Calculated properties

## TiMoTe2Se2, sheet
MS2 results
ionization potential: 5.25 eV

## Al1 Ga2 N1 P2(112̄0) surface (space group P3m1, No. 156), t_film = 3.6 Å
DFT (PBEsol) results
ionization potential: 5.81 eV

## PbCl2 (space group Fm-3m), (110) surface, 9.8 Å film
DFT (PBEsol) results
ionization potential: 6.72 eV

## ZrS₂ (zirconium disulphide), neutral missing Zr atom (v_Zr) in a sheet, 36-atom supercell
DFT (PBEsol) results
ionization potential: 6.36 eV

## 4H-stannic sulfide (space group P6₃mc, No. 186), two-dimensional crystal, 4-layer
r2SCAN+D3(BJ) results
ionization potential: 7.01 eV
experiment: SnS2 (P-3m1): ionisation energy 6.44 eV (single crystal, 300 K, slight surface contamination, possible band bending, XPS)

## B2O3 (space group R-3c), sheet, 4 layers
DFT-LDA results
ionization potential: 7.46 eV

## H2 Mg2 O3 (space group P3̄m1, No. 164), two-dimensional crystal, 3-layer
PBE+D3(BJ) results
ionization potential: 3.79 eV

## As2 O6 Sr1(112̄0) surface (space group P3̄1m, No. 162), t_film = 4.9 Å
DFT (PBE) results
ionization potential: 6.60 eV

## O2 Pt1 Zn1 (space group P4/nmm, No. 129), two-dimensional crystal, 2-layer
DFT (PBE) results
ionization potential: 5.73 eV

## 3C-gallium monophosphide(110) surface, t_film = 9.6 Å
LAK results
ionization potential: 5.73 eV
experiment: ionisation energy 5.98 eV (single crystal, (110) face, 1x1 surface)

## Al1 N2 Sc1(110) surface (space group P4/mmm, No. 123), t_film = 8.7 Å
DFT (PBE) results
ionization potential: 3.67 eV

## LaTaO4 (space group Cmc21), (010) surface, 7.5 Å film
DFT (PBE) results
ionization potential: 6.33 eV

## AlB2N3 (space group Cm), (010) surface, 4.0 Å film
DFT (PBE) results
ionization potential: 5.19 eV

## zinc blende hafnium(IV) carbide(110) surface, t_film = 3.6 Å
HSE06 hybrid DFT results
ionization potential: 4.18 eV

## In2AlAs3 (space group I-4m2), (100) surface, 4.3 Å film
DFT (PBE) results
ionization potential: 5.18 eV

## cuprite-type disilver oxide(111) surface, t_film = 5.4 Å
HSEsol results
ionization potential: 6.07 eV

## Ge2 Si1 Sn1(110) surface (space group I4̄2d, No. 122), 8.3 Å layer with hydrogen surface passivation
DFT (PBE) results
ionization potential: 4.59 eV

## Al2 As3 In2 P1(010) surface (space group Cm, No. 8), t_film = 4.1 Å
DFT-LDA results
ionization potential: 5.55 eV

## Hg1 Te2 Zn1(112̄0) surface (space group R3m, No. 160), t_film = 4.4 Å
DFT (PBE) results
ionization potential: 5.09 eV

## Cd2Zn3S3Se2 (space group R3m), (11-20) surface, 4.0 Å film
DFT (PBEsol) results
ionization potential: 6.01 eV

## CrFeBr6 (space group R3), sheet, 1 layer
DFT-LDA results
remark: not the ground state
ionization potential: 6.35 eV

## zinc blende gallium monoarsenide(110) surface, t_film = 10.2 Å
HSE06@PBE results
ionization potential: 5.28 eV
experiment: ionisation energy 5.49 eV ((110) face, photothreshold)

## InGaN2 (space group Pmc21), (010) surface, 5.8 Å film
PBE0@PBE results
ionization potential: 6.36 eV

## wurtzite boron monophosphide(101̄0) surface (space group P6₃mc, No. 186), t_film = 8.3 Å
DFT (PBE) results
ionization potential: 5.15 eV

## Cl1 K1 O3, thin (010)-oriented layer, approx. thickness 8 Å, S instead of the outermost O
DFT-LDA results
ionization potential: 6.33 eV

## rock-salt SnTe (space group Fm-3m), (001) surface, 18.9 Å film
HSE03 results
remark: doubtful: the step to a band edge, which was taken from another method's bands, may not hold here
ionization potential: 4.07 eV

## gamma-gallium monoselenide (space group R3m, No. 160), two-dimensional crystal, 4-layer
HSE06@PBE results
remark: doubtful
ionization potential: 5.59 eV
experiment: GaSe (P-6m2): ionisation energy 5.4 eV (ultraviolet photoemission in ultrahigh vacuum)

## Pt3 S1 Se5 (space group R3, No. 146), two-dimensional crystal, 2-layer
DFT-LDA results
remark: doubtful
ionization potential: 5.28 eV

## S1 Se7 Sn4, two-dimensional crystal
DFT (PBE) results
remark: doubtful
ionization potential: 6.09 eV

## Na2ClBr (space group R-3m), (11-20) surface, 10.4 Å film
DFT (PBE) results
ionization potential: 6.03 eV

## C1 N1 Na1 O1(112̄0) surface (space group R3m, No. 160), t_film = 5.2 Å
r2SCAN+rVV10 results
ionization potential: 6.22 eV

## CdI2-type magnesium diiodide, two-dimensional crystal, 1-layer
PBE+D3 results
ionization potential: 6.40 eV